{"compound": "Ag2HgSiSeTe3", "space_group": "Cm", "system": "Cm order with 67% unlike pairs", "method": "r²SCAN", "V/N [Å³/atom]": 30.1}
{"compound": "In2AlBN4", "space_group": "Pm, monoclinic", "method": "PBEsol", "V/N [Å³/atom]": 11.4}
{"compound": "K2SnH5F", "space_group": "I4mm, tetragonal", "method": "SevenNet-0 (machine-learned potential)", "V/N [Å³/atom]": 16.6}
{"compound": "MgTcF6", "space_group": "R-3, rhombohedral", "method": "PBEsol", "remark": "doubtful: two programs disagree under PBEsol", "V/N [Å³/atom]": 13.8}
{"compound": "GaAl2Sb3", "space_group": "P3m1, trigonal", "system": "P3m1 order with 17% unlike pairs", "method": "MS-B86bl", "V/N [Å³/atom]": 29.8}
{"compound": "nitronium nitrate (N2O5)", "system": "at 0.5 GPa", "method": "HSE06+D3", "V/N [Å³/atom]": 11.7, "expt.": "N2O5 (P63/mmc) at ambient pressure: volume = 11.89 Å³/atom (diffraction)"}
{"compound": "Pt2Pd3Si4", "space_group": "P3m1", "method": "r²SCAN", "V/N [Å³/atom]": 16.1}
{"compound": "La3Ni2N3P2", "space_group": "I4/mmm, tetragonal", "method": "HSE06", "V/N [Å³/atom]": 15.3}
{"compound": "HfSc2Ga4", "space_group": "Immm, orthorhombic", "method": "SevenNet-0 (machine-learned potential)", "V/N [Å³/atom]": 18.9}
{"compound": "Mg2Cd5S5Se2", "space_group": "R3m, rhombohedral", "method": "PBEsol", "V/N [Å³/atom]": 19.8}
{"compound": "Sc4Pd3", "space_group": "R-3m, rhombohedral", "method": "HSE06", "V/N [Å³/atom]": 19.8}
{"compound": "VCo3", "space_group": "Pm-3m", "system": "+0.8% biaxial strain in the (001) plane", "method": "LDA", "V/N [Å³/atom]": 10.2, "expt.": "unstrained VCo3 (P6/mmm): volume = 11.21 Å³/atom (diffraction)"}
{"compound": "Ni5In2Pb", "space_group": "I4/mmm, tetragonal", "method": "PBEsol", "V/N [Å³/atom]": 14.2}
{"compound": "Cu2MoO4", "space_group": "Fd-3m, cubic", "method": "PBEsol", "V/N [Å³/atom]": 11.0}
{"compound": "V7Li", "space_group": "I4/mmm, tetragonal", "method": "r²SCAN", "V/N [Å³/atom]": 13.3}
{"compound": "ZrTaAg8", "space_group": "C2/m, monoclinic", "method": "r²SCAN", "V/N [Å³/atom]": 17.6}
{"compound": "Co5Ni2", "space_group": "C2/m, monoclinic", "method": "PBEsol", "V/N [Å³/atom]": 10.4}
{"compound": "ErZrBi", "space_group": "P4/nmm", "system": "at 4.5 GPa", "method": "PBEsol", "V/N [Å³/atom]": 24.9}
{"compound": "Ag4PbGeSe2Te4", "space_group": "Cm, monoclinic", "method": "r²SCAN", "V/N [Å³/atom]": 29.2}
{"compound": "Au2CoSn", "space_group": "Fm-3m", "method": "MACE-MPA-0 (machine-learned potential)", "remark": "not the ground state", "V/N [Å³/atom]": 17.7}
{"compound": "1T-VSe2", "method": "rVV10", "V/N [Å³/atom]": 20.8}
{"compound": "Zr2PtCo3Si4", "space_group": "P-4m2, tetragonal", "method": "PBEsol", "V/N [Å³/atom]": 13.7}
{"compound": "TiS2", "space_group": "C2/m, monoclinic", "method": "PET-MAD-S 1.6 (machine-learned potential)", "V/N [Å³/atom]": 21.9, "expt.": "TiS2 (P-3m1): volume = 18.96 Å³/atom (diffraction)"}
{"compound": "Ni3AgSn2Sb", "space_group": "Cm, monoclinic", "system": "at 4 GPa", "method": "SevenNet-l3i5 (machine-learned potential)", "V/N [Å³/atom]": 17.0}